Calculated properties

Within HSE, Hg_Ga in ScAuGa (P-6m2, no. 187) (on 1 of 12 sublattice sites) (remark: doubtful) is found to have an energy of substitution of 0.90 eV.

Within r²SCAN, Ga_Sn (next to 3 S and 3 Se) in Pb3Sn3S4Se2 (P-1, no. 2) (on 1 of 9 sublattice sites) (remark: doubtful: the cells may differ in a second way, such as a distortion that only some of them made, so their differences needn't come from the stated change) is found to have an energy of substitution of 0.35 eV.

Within SG4, a neutral Sc vacancy in L12 ScIr3 (Pm-3m) (32-atom cell) is found to have an average DOS within approximately ±0.4 eV of the Fermi level of 0.957 states/eV per atom.

Within HSE, ordered Na0.5Li0.5In0.5Ga0.5S2 (I-4, no. 82) is found to have a harmonic mean of the directional hole effective masses of 0.959 m₀.

Within HSE, Se_Cl in KO2Cl (Cmcm, no. 63) (on 1 of 8 sublattice sites) is found to have a theoretical widest gap in the density of states around EF of 2.117 eV, a theoretical ε(lowest unoccupied) − ε(highest occupied) of 2.117 eV and a total spin magnetic moment of the cell of 1 Bohr magnetons.

Ru_W^0 in WMoRuRh (Pmmm, no. 47) (32-atom host supercell, chemical potentials taken from the elemental phases) was studied in r²SCAN, where its energy of formation equals 0.04 eV.

Pb_Mn in hexagonal MnCoGe (on 1 of 12 sublattice sites) was studied in SevenNet-l3i5 (machine-learned potential), where its energy of substitution equals 2.76 eV.

V_Zn^0 (6-fold site) in MgZn2WO6 (R3, no. 146) (40-atom host supercell, chemical potentials taken from the elemental phases) was studied in HSE (remark: doubtful: it includes the strain energy of another functional's geometry), where its energy of formation equals 6.45 eV.

Within MACE-MPA-0 (machine-learned potential), Ba2AuO2I (11-20) (R-3m, no. 166) (slab thickness = 10.8 Å) is found to have a surface energy per unit area of 0.43 J/m^2.

Within GGA-PBEsol, Al_P^0 (site 2 of 3) in Al7P6As (Imm2, no. 44) (periodic cell with 28 atoms) (remark: doubtful: the moment doesn't fit the electron count, so bands are partly filled on this k-mesh) is found to have a total spin magnetic moment of the cell of 1.309 Bohr magnetons and a highest spin moment of any atom of 0.221 Bohr magnetons.

Within HSE, SnGe3S2Se2 (R3m) is found to have a theoretical widest gap in the density of states around EF of 0.294 eV and a theoretical ε(lowest unoccupied) − ε(highest occupied) of 0.294 eV.

HfZrN (11-20) (P3m1, no. 156) (slab thickness = 11.3 Å) was studied in r²SCAN+SOC (remark: doubtful: it includes the strain energy of another functional's geometry), where its surface energy per unit area equals 2.20 J/m^2.

A neutral Mo-on-Ni antisite (site 2 of 2) in MoPtNi2 (Pnma) (32-atom cell, from the pure elements) was studied in r²SCAN, where its energy of formation equals 0.56 eV.

Bi2CuO4 (100) (I4/mmm, no. 139) (slab thickness = 9.8 Å) was studied in GGA-PBEsol, where its surface energy per unit area equals 0.75 J/m^2.

Within GW (G0W0@r²SCAN), SrLa2RuO6 (R-3, no. 148) (remark: doubtful) is found to have a theoretical widest gap in the density of states around EF of 1.718 eV.

Within HSE, YCr6Ge6 (P6/mmm, no. 191) is found to have a theoretical energy gap of 0.00 eV. When YCr6Ge6 (P6/mmm) is measured, the band gap is 0 eV (a metal, no gap).

Within r²SCAN, TiW3 (110) (Fm-3m, no. 225) (slab thickness = 4.4 Å) is found to have a theoretical energy gap of 0.00 eV.

The (11-20) surface of Nb4SnC2S (P-6m2) (4.9 Å film) was studied in HISS, where its work function φ equals 3.83 eV.

ordered Cd0.5Hg0.5In4Sb4Se (Cm, no. 8) was studied in GGA-PBEsol, where its theoretical energy gap equals 0.00 eV.

KGaPo2 (101) (I4/mcm, no. 140) (slab thickness = 8.2 Å) was studied in WC, where its IP equals 4.30 eV.

ordered BeSn0.5Ge0.5P2 (100) (I-4, no. 82) (slab thickness = 7.9 Å) was studied in LDA (remark: doubtful: the cells may differ in a second way, such as a distortion that only some of them made, so their differences needn't come from the stated change), where its theoretical energy gap equals 0.00 eV.

Within r²SCAN, VW2Si6 (001) (C222, no. 21) (slab thickness = 19.3 Å) is found to have a work function φ of 4.30 eV.

V_C^0 (site 1 of 5) in ZrTi3CrC5 (R3m, no. 160) (40-atom host supercell, chemical potentials taken from the elemental phases) was studied in GGA-PBEsol (remark: doubtful: the cells may differ in a second way, such as a distortion that only some of them made, so their differences needn't come from the stated change), where its energy of formation equals 0.82 eV.

Within HSE, a neutral Pd-on-Cu antisite (site 3 of 4) in PdAu2Cu4Sn5 (P3m1) (36-atom cell) is found to have an average DOS within approximately ±0.4 eV of the Fermi level of 0.348 states/eV per atom.